First-principles data

TaWC2 [R-3m] / DFT (PBE) / density of states within about 0.2 eV of the Fermi energy 0.366 states/eV per atom / avg. Fermi velocity v_F 7.592 10⁵ m/s
MnFeCo2 [P2/m, No. 10] / DFT (r2SCAN) / density of states within about 0.2 eV of the Fermi energy 0.475 states/eV per atom / avg. Fermi velocity v_F 4.499 10⁵ m/s / spin polarization P close to the Fermi level -40.07 % / maximum site-projected spin moment 3.349 μB
FeNiB2 [Amm2], -1% uniaxial strain along [010] / vdW-DF-C09 / density of states within about 0.2 eV of the Fermi energy 0.467 states/eV per atom / avg. Fermi velocity v_F 2.833 10⁵ m/s / spin polarization P close to the Fermi level 4.50 % / maximum site-projected spin moment 0.783 μB
ordered LaAl1.5In0.5 [Pmm2, No. 25], biaxially strained by -2% in the (001) plane / DFT (r2SCAN) / density of states within about 0.2 eV of the Fermi energy 0.467 states/eV per atom
TiNbC2 [R-3m, No. 166] / DFT (PBEsol) / density of states within about 0.2 eV of the Fermi energy 0.311 states/eV per atom
MnCoGe [P63/mmc, No. 194], biaxially strained by +1% in the (0001) plane / DFT (LDA) / density of states within about 0.2 eV of the Fermi energy 0.726 states/eV per atom / spin polarization P close to the Fermi level -7.77 % / maximum site-projected spin moment 2.886 μB [measured: MnCoGe (hexagonal Ni2In-type, P63/mmc): ordered moment 2.4 μB (for Mn, NMR)]
WC-type NbN, biaxially strained by +2% in the (0001) plane / DFT (PBE) / density of states within about 0.2 eV of the Fermi energy 0.130 states/eV per atom / strain-induced change in total energy 18.34 meV per atom / ⟨σ_∥⟩ (tension positive) 13.51 GPa
TaVSe5 [Pm, No. 6], pressurized to 4 GPa / SCAN / density of states within about 0.2 eV of the Fermi energy 0.578 states/eV per atom / spin polarization P close to the Fermi level 34.12 % / maximum site-projected spin moment 1.227 μB
La2ScV [Pmm2] / DFT (LDA) / density of states within about 0.2 eV of the Fermi energy 1.347 states/eV per atom / spin polarization P close to the Fermi level -1.43 % / maximum site-projected spin moment 1.561 μB
TiS2 [P42/nmc, No. 137] / GFN1-xTB (tight binding) (remark: doubtful) / density of states within about 0.2 eV of the Fermi energy 2.904 states/eV per atom
TiNbCAs [R3m] / revPBE / density of states within about 0.2 eV of the Fermi energy 0.369 states/eV per atom / avg. Fermi velocity v_F 2.978 10⁵ m/s
W2ReMoO8, sheet, +0.75% biaxial strain in its plane / DFT (PBEsol) / density of states within about 0.2 eV of the Fermi energy 0.288 states/eV per atom / strain-induced change in total energy 1.968 meV per atom / mean in-plane 2D stress (positive = tensile) 2.160 N/m
FeBiSbTe4, sheet / DFT (PBEsol) / density of states within about 0.2 eV of the Fermi energy 0.783 states/eV per atom / spin polarization P close to the Fermi level -52.21 % / maximum site-projected spin moment 3.059 μB
RhCo3Pt [R3m, No. 160] / DFT (LDA) / density of states within about 0.2 eV of the Fermi energy 1.355 states/eV per atom / spin polarization P close to the Fermi level -26.31 % / maximum site-projected spin moment 1.676 μB
SnReS4 [P2/m, No. 10] / rev-vdW-DF2 / density of states within about 0.2 eV of the Fermi energy 0.621 states/eV per atom
BaLuAl4Ge4 [P2/m, No. 10] / WC / density of states within about 0.2 eV of the Fermi energy 0.230 states/eV per atom
Ta2NiSe5, sheet / DFT (PBE) / density of states within about 0.2 eV of the Fermi energy 0.204 states/eV per atom
HfTaCSi [P4/mmm, No. 123] / PW91 / density of states within about 0.2 eV of the Fermi energy 0.394 states/eV per atom / avg. Fermi velocity v_F 5.777 10⁵ m/s
PbBi2SnO6 [P4/mmm, No. 123], pressurized to 1.5 GPa / DFT (PBE) / density of states within about 0.2 eV of the Fermi energy 0.153 states/eV per atom
MnFeAl2 [P4/mmm, No. 123], -1.5% [100] uniaxial strain / DFT (PBE) / density of states within about 0.2 eV of the Fermi energy 0.782 states/eV per atom / avg. Fermi velocity v_F 2.678 10⁵ m/s / spin polarization P close to the Fermi level -59.41 % / maximum site-projected spin moment 2.207 μB
Nb4VC5 [R-3m, No. 166], biaxially strained by -1% in the (11-20) plane / RPBE / density of states within about 0.2 eV of the Fermi energy 0.415 states/eV per atom
WC [P63mc], -1% biaxial strain in the (0001) plane / AM05 / density of states within about 0.2 eV of the Fermi energy 0.429 states/eV per atom
NbWS3Se [P3m1], +1% uniaxial strain along [11-20] / PBE+D3(BJ) / density of states within about 0.2 eV of the Fermi energy 0.454 states/eV per atom / strain-induced change in total energy 1.067 meV per atom / uniaxial stress σ (positive in tension) 1.776 GPa
Ba2TiRuO6 [P4/mmm, No. 123] / DFT (r2SCAN) / density of states within about 0.2 eV of the Fermi energy 0.395 states/eV per atom
ZrSe [P63/mmc] / DFT (r2SCAN) / density of states within about 0.2 eV of the Fermi energy 0.310 states/eV per atom / avg. Fermi velocity v_F 4.631 10⁵ m/s
TaSTe [P-6m2, No. 187] / PBE+D3(BJ) / density of states within about 0.2 eV of the Fermi energy 1.107 states/eV per atom / c11 47.84 GPa / c12 64.93 GPa / c13 23.73 GPa / c33 72.09 GPa / c44 16.18 GPa
ReSeTe [P-6m2, No. 187] / DFT (r2SCAN) / density of states within about 0.2 eV of the Fermi energy 0.656 states/eV per atom / spin polarization P close to the Fermi level 41.51 % / maximum site-projected spin moment 0.813 μB
Fe2PtPd [P4/mmm, No. 123], -3% (100) biaxial strain, out-of-plane dimension fixed / DFT (PBEsol) / density of states within about 0.2 eV of the Fermi energy 0.595 states/eV per atom / avg. Fermi velocity v_F 4.396 10⁵ m/s / spin polarization P close to the Fermi level -41.46 % / maximum site-projected spin moment 2.834 μB / strain-induced change in total energy 42.14 meV per atom / ⟨σ_∥⟩ (tension positive) -17.42 GPa
MnAl3O6 [R3, No. 146] / DFT (r2SCAN) / density of states within about 0.2 eV of the Fermi energy 0.433 states/eV per atom / spin polarization P close to the Fermi level 100 % / maximum site-projected spin moment 3.783 μB
RuNi3Ge3Si [Pm, No. 6], biaxially strained by +1.2% in the (001) plane / DFT (PBE) / density of states within about 0.2 eV of the Fermi energy 0.322 states/eV per atom / strain-induced change in total energy 2.952 meV per atom / ⟨σ_∥⟩ (tension positive) 2.867 GPa
TiTa2NbC4 [P2/m], -0.75% biaxial strain in the (001) plane / DFT (PBE) / density of states within about 0.2 eV of the Fermi energy 0.336 states/eV per atom
MoReS4, sheet, under an in-plane biaxial strain of +3% / DFT (PBE) / density of states within about 0.2 eV of the Fermi energy 0.576 states/eV per atom / strain-induced change in total energy 11.48 meV per atom / mean in-plane 2D stress (positive = tensile) 2.181 N/m